Calculated properties

hexagonal LaY3Se4 (P6_3/mmc) by r2SCAN+rVV10 => compression modulus 82 GPa
rock-salt strontium monotelluride by DFT-r2SCAN => compression modulus 35 GPa [experimental value: bulk modulus 40 GPa (powder, high-pressure X-ray diffraction)]